Calculated properties

| Compound | Space group | Case | Theory | Remark | Mean atomic volume [Å^3/atom] | observed |
|---|---|---|---|---|---|---|
| AlNb4C3 | #194 | under 4 GPa | PET-OMat-S (machine-learned potential) | - | 13 | - |
| SrCr2As2 | I4/mmm | - | r²SCAN | doubtful: it relaxed to a cell whose proportions differ from the given one's by over 8% | 21 | - |
| Ni7PtSi8 | #8 | - | MACE-MPA-0 (machine-learned potential) | - | 13 | - |
| Sr2SnTiO6 | Fm-3m | - | PET-OMAD-S+D3(BJ) (machine-learned potential) | - | 12 | - |
| AlN | P63/mmc | -0.75% uniaxial strain along [11-20] | PBEsol+D3 | - | 8 | unstrained AlN (P63mc): volume = 10.43 Å³/atom (diffraction) |
| CuAu-ordered In0.5Ga0.5Sb | #115 | - | PET-MAD-S 1.6 (machine-learned potential) | - | 32 | - |
| TlGaSeTe | P3m1 | - | PBE+D3(BJ) | - | 30 | - |
| cubic cesium lead tribromide | #221 | - | PET-OMAD-S (machine-learned potential) | - | 41 | volume = 40.45 Å³/atom (diffraction) |
| FeNi2Co | #119 | - | PET-OMat-S (machine-learned potential) | - | 11 | - |
| ordered Si0.5Sn0.5 | #44 | uniaxial strain ε = -2% along [100] | PET-OMat-S (machine-learned potential) | - | 28 | - |
| Hf2TiO6 | P-3m1 | - | SevenNet-0 (machine-learned potential) | - | 10 | - |
| SiGe | Pmma | -1.6% uniaxial strain along [001] | Tersoff (force field) | - | 21 | - |
| Hf2Ni | #225 | - | r²SCAN | - | 20 | Hf2Ni (I4/mcm): volume = 17.95 Å³/atom (diffraction) |
| LiNaTe | #129 | - | LDA | - | 23 | LiNaTe (Pnma): volume = 25.07 Å³/atom (diffraction) |
| TaRuO4 | #65 | - | SevenNet-0 (machine-learned potential) | - | 11 | - |
| CuGaO2 (copper(I) gallium oxide) | #160 | uniaxial strain ε = +1.5% along [11-20] | GGA-PBEsol | - | 12 | unstrained CuGaO2 (R-3m): volume = 11.32 Å³/atom (diffraction) |